| formula | space group | case | theory | remark | volume [Å³ per atom] | lab value |
|---|---|---|---|---|---|---|
| NbSi$_{3}$CGe$_{3}$ | Pmm2, No. 25 | - | GFN1-xTB (tight binding) | - | 20 | - |
| Ti4NiAg | P4/mmm | - | EAM (force field) | - | 17 | - |
| CsPbBr$_{3}$ | I4/mcm, No. 140 | -0.8% (110) biaxial strain | MACE-MPA-0 (machine-learned potential) | - | 42 | unstrained CsPbBr3 (Pnma): volume = 39.66 Å³/atom (293 K, diffraction) |
| Ti$_{2}$Sn | P6$_{3}$/mmc, No. 194 | - | DFT-r2SCAN | - | 18 | volume = 17.81 Å³/atom (diffraction) |
| Fe$_{2}$Co$_{3}$Ge | P$\bar{3}$m1, No. 164 | -3% uniaxial deformation along [0001] | MACE-MPA-0 (machine-learned potential) | - | 12 | - |
| LaCuSi | P6$_{3}$/mmc, No. 194 | - | MACE-MPA-0 (machine-learned potential) | - | 22 | volume = 21.41 Å³/atom (diffraction) |
| Al$_{2}$S$_{3}$ | C2/m, No. 12 | - | DFT-HSE06 | - | 18 | - |
| MgCuZn | Imma, No. 74 | - | WC | - | 15 | - |
| L12 CrNi$_{3}$ | - | - | SevenNet-l3i5 (machine-learned potential) | - | 11 | - |
| Tl$_{2}$SBr$_{5}$Cl | I4mm, No. 107 | - | LC-ωPBE | - | 30 | - |
| stannite Cu$_{2}$HgGeS$_{4}$ | I$\bar{4}$2m, No. 121 | - | AM05 | - | 20 | volume = 19.84 Å³/atom (diffraction) |
| TiAl3-type VPd$_{3}$ | - | +1% (001) biaxial strain | DFT-HSE06 | doubtful: the run may have ended in a false, metastable or unconverged electronic or spin state | 15 | unstrained VPd3 (I4/mmm): volume = 14.34 Å³/atom (diffraction) |
| ZnSn | C2/m, No. 12 | - | DFT-HSE06 | - | 22 | - |
| ordered Ge$_{0.125}$Si$_{0.875}$ | P3m1, No. 156 | - | GFN1-xTB (tight binding) | - | 22 | - |
| PtAgCu$_{2}$ | Cmmm, No. 65 | - | EAM (force field) | doubtful: it relaxed to a cell whose proportions differ from the given one's by over 8% | 14 | - |
| ordered Sn$_{0.25}$Ge$_{0.75}$ | Pmn2$_{1}$, No. 31 | - | DFT-HSE06 | - | 26 | - |
| In4Al4NAs7 | R3m | at 1 GPa | DFT-PBEsol | - | 23 | - |
| PtNi$_{2}$Si$_{4}$ | R$\bar{3}$m, No. 166 | at 3 gigapascals | OFR2 | - | 13 | - |
| Rb$_{2}$CdF$_{6}$ | Fm$\bar{3}$m, No. 225 | - | vdW-DF-cx | - | 18 | - |
| orthorhombic WP | - | - | DFT (LDA) | - | 14 | volume = 14.39 Å³/atom (diffraction) |
| Ca$_{3}$Cd$_{2}$Al | P4/mmm, No. 123 | - | BEEF-vdW | - | 28 | - |
| ferroelectric LiTaO$_{3}$ | R3c, No. 161 | - | DFT-PBEsol | - | 11 | volume = 10.56 Å³/atom (diffraction) |
| Mg$_{3}$Zn$_{4}$Te$_{7}$ | R3m, No. 160 | - | DFT-PBEsol | - | 30 | - |
| Nb5Cr | P4/mmm | - | DFT-PBEsol | - | 16 | - |